Calculated properties

crystal; space group; system; observed; theory; remark; result
LaY₆MoSi₈O₂₈; P1; -; -; r²SCAN; -; volume 12.9 Å³ per atom
PdSnSi22O48; C2/m; -; -; r2SCAN0; -; ΔH_f -2.78 eV per atom
KLiTa4Te3; Cmcm; -; -; r²SCAN; -; "density ρ 8.60 g/cc; decomposition energy ΔE_d (compound minus competing phases) 24 meV per atom; E_coh 5.14 eV per atom; N(E_F) 0.51 per eV per atom"
KTaO3; Pm-3m; (210) surface; -; r²SCAN; -; surface energy γ 1.19 J m⁻²
CaRhH3; Pm-3m; -; -; r²SCAN; -; ΔH_f -0.65 eV per atom
Co2AuGe4; R-3m; -; -; r²SCAN; -; "elongation of the Wulff shape 1.1; Wulff shape flatness 1; proportion of the equilibrium particle surface occupied by the dominant facet type 40 %; weighted surface energy of the Wulff shape 1.12 J m⁻²; formation energy of a 5 nm nanoparticle 0.123 eV per atom; Wulff shape sphericity Ψ 0.95"
Mo8Si15As; P4mm; -; -; LDA; -; bulk modulus K 222 GPa
Fe₃CoRh₄; P4/mmm; -; -; r²SCAN; -; total magnetic moment per atom 2.04 Bohr magnetons per atom
RbHfON; P4/nmm; face: (0 0 1); -; r2SCAN+rVV10; -; "weighted surface energy of the Wulff shape 0.63 J m⁻²; proportion of the equilibrium particle surface occupied by the dominant facet type 62 %; Wulff shape flatness 3.31; elongation of the Wulff shape 1; Wulff shape sphericity Ψ 0.70; formation energy of a 5 nm nanoparticle -2.114 eV per atom"
ordered Cs₁.₅K₁.₅Ba₂TaO₆; C2/m; (001) surface plane; -; r2SCAN+rVV10; -; "ionization potential (semilocal DFT) 1.76 eV; CBM depth below vacuum (semi-local functional) -1.21 eV"
ordered NdGa₀.₅Al₀.₅O₃; P2₁/c; (010) surface plane, against: GaN; -; band alignment (HSE06, as a correction to r2SCAN); "about 0.5 eV less on a face of like energy; 4f levels left out"; "E_v(GaN) − E_v at the HSE06 level 1.26 eV; lower of the electron and hole barriers from GaN (HSE06, most stable facet) 1.26 eV"
YZnAsS; R3m; -; -; HSE06+D3; -; volume 22.4 Å³ per atom
CsSbSe₂; P2₁/c; -; -; r²SCAN; -; bulk modulus K 12 GPa
Ca8PtGe15O40; Cm; gap: own, wavelength: 589, thickness: 500; -; r2SCAN with independent particles and r2SCANh's gap, at 589 nm; -; "index of refraction at λ = 589 nm (if hν is below the direct bandgap) 1.95; double refraction at 589 nm (if that is longer than the direct-gap wavelength) 0.106"
Ba₃AgCdS₃F₃; C222; (021) surface plane; -; r²SCAN; -; surface energy γ 0.54 J m⁻²
epsilon-indium(II) selenide; -; -; -; r2SCAN+rVV10; -; total magnetic moment per atom 0.00 Bohr magnetons per atom
ordered CaHf₀.₅Ti₀.₅O₃; R-3; -; -; r²SCAN; -; volume 12.8 Å³ per atom
Ag₂HgSiO₄; Fmm2; -; -; HSE; -; total magnetic moment per atom 0.00 Bohr magnetons per atom
MnIn₂O₄; Imma; -; -; r2SCAN+U; -; volume 13.1 Å³ per atom
GdLuScH₃O₃; Imm2; -; -; HSE; -; calculated band gap 4.29 eV
K₃TeF; Pm-3m; -; -; r2SCAN+rVV10; -; bulk modulus K 25 GPa
Sc₃Zr₂N₄; R-3m; -; -; r²SCAN; -; "density ρ 5.23 g/cc; decomposition energy ΔE_d (compound minus competing phases) 60 meV per atom; E_coh 6.59 eV per atom; N(E_F) 0.32 per eV per atom"
Zn₈FeGa₃O₉N₃; P1; -; -; r²SCAN; -; volume 11.8 Å³ per atom
Bi2S3; R-3m; -; Bi2S3 (Pnma): volume 25.36 Å³/atom (diffraction); r²SCAN; -; volume 27.3 Å³ per atom
AlTe₃; Ibam; -; -; r2SCAN+D4; -; calculated band gap 0.00 eV
K₅Nb₁₂O₃₂; P2/m; -; -; r²SCAN; -; total magnetic moment per atom 0.00 Bohr magnetons per atom
NaSr₄B₃N₆; Im-3m; -; -; GGA-PBEsol; -; bulk modulus K 79 GPa
Fe4Co; I4/mmm; -; -; r²SCAN; -; "density ρ 8.12 g/cc; decomposition energy ΔE_d (compound minus competing phases) -6 meV per atom; E_coh 4.79 eV per atom; N(E_F) 0.41 per eV per atom"
Hf7SnO; P3m1; -; -; r²SCAN; -; bulk modulus K 129 GPa
Ra₄HfZr₂TaO₁₂; P4/mmm; -; -; r²SCAN; -; total magnetic moment per atom 0.00 Bohr magnetons per atom
ordered NiGa₀.₅Al₀.₅; Fm-3m; -; -; r²SCAN; -; "density ρ 7.53 g/cc; decomposition energy ΔE_d (compound minus competing phases) 18 meV per atom; E_coh 4.46 eV per atom; N(E_F) 0.41 per eV per atom"
Ca₂Y₃Ni₁₀Ir₂; Imm2; -; -; r²SCAN; -; ΔH_f -0.33 eV per atom